Calculated properties

| compound | symmetry | case | functional | mean atomic volume [Å³/atom] | experimental value |
|---|---|---|---|---|---|
| Sn2Ge2STe3 | R3m, No. 160 | under biaxial strain of -1.5% in the (0001) plane | PET-OMat-S (machine-learned potential) | 28.7 | - |
| Ba2YAg5S6 | C2/m, No. 12 | under biaxial strain of -0.5% in the (010) plane | PBEsol | 22.0 | - |
| SbSeCl | C2/m, No. 12 | - | LDA | 26.4 | - |
| tetraiodosilane | I-42m, No. 121 | - | HSE06+D3 | 47.9 | SiI4 (Pa-3): volume 42.98 Å³/atom (diffraction) |